[r2SCAN+U] trigonal Ba₃ZnFe₂O₉ (space group P3̄m1): reflectance trough wavelength = 650 nm, reflectance at the dip = 22 %
[DFT (r2SCAN)] monoclinic Au₈InGe₂ (space group C2/m): mean Au Bader volume = 19.3 Å3, mean In Bader volume = 15.8 Å3, mean Ge Bader volume = 15.5 Å3
[r2SCAN+rVV10] triclinic C₈H₁₆Cl₅NbO₂ (space group P1̄): effective mass of electrons at an angle of 12° to [11̄1̄] = 43 m0
[r2SCAN+U] rhombohedral Sr₂La₃CoFe₄O₁₅ (space group R3m): mean Sr Bader volume = 15.2 Å3, mean La Bader volume = 17.5 Å3, mean Co Bader volume = 6.9 Å3, mean Fe Bader volume = 6.7 Å3, mean O Bader volume = 11.5 Å3
[r2SCAN+rVV10 shifted to the HSE06 gap] monoclinic Rb₂La₂USe₆ (space group C2/m): calculated absorption threshold measured from the band-gap energy = 0.87 eV, photon energy hν at the 10 per micron onset of direct absorption = 3.90 eV, α_direct at λ = 589 nm = 0.00 per μm, photovoltaic efficiency limit of a 0.5 μm film from direct optical transitions = 2.9 %
[DFT (r2SCAN)] orthorhombic InGa₂Sn₄ (space group Cmmm), 119Sn Mössbauer spectrum: average isomer shift relative to CaSnO₃ or SnO₂ = 2.61 mm/s
[DFT (r2SCAN)] hexagonal Y₆Ni₂₀P₁₃ (space group P6̄): shear modulus = 81.5 GPa, elastic modulus = 211 GPa, Poisson's ratio σ = 0.29, density ρ = 6.83 g/cm3, B = 170 GPa, universal anisotropy index A^U = 0.02
[DFT (r2SCAN)] monoclinic VWP₄ (space group Cm): electric field gradient (EFG) Vzz at vanadium nuclei = 2.99 ×10²¹ V/m², asymmetry parameter of the electric field gradient at V = 0.45, V quadrupolar coupling constant CQ (absolute value) = 3.76 MHz, highest pure quadrupole resonance frequency of vanadium = 0.788 MHz, electric field gradient (EFG) Vzz at tungsten nuclei = 16.0 ×10²¹ V/m², asymmetry parameter of the electric field gradient at W = 0.28
[r2SCAN+rVV10] monoclinic SrBiCuSe₃ (space group P2₁/m): conduction-band effective mass = 0.34 m0
[DFT (r2SCAN)] triclinic K₂Mo₄O₁₃: volume per atom = 15.0 Å3/atom; vs experiment: volume 14.75 Å³/atom (diffraction)
[r2SCAN+rVV10 shifted to the HSE06 gap] orthorhombic CsNa₂Sn₂Cl₇ (space group Imm2): calculated absorption threshold measured from the band-gap energy = 0.00 eV, photon energy hν at the 10 per micron onset of direct absorption = 2.92 eV, α_direct at λ = 589 nm = 0.00 per μm, photovoltaic efficiency limit of a 0.5 μm film from direct optical transitions = 17.3 %
[DFT (r2SCAN)] MgB12C2 (space group Imma): electron DOS mass mde = 1.1 m0, conduction band effective density of states Nc at 300 K = 3e+19 cm⁻³, energy distance from the lowest conduction band to the next = 0.43 eV, valence-band hole effective mass = 0.99 m0, density-of-states mass md* for holes = 1.5 m0, effective density of states in the valence band at 300 K = 4.6e+19 cm⁻³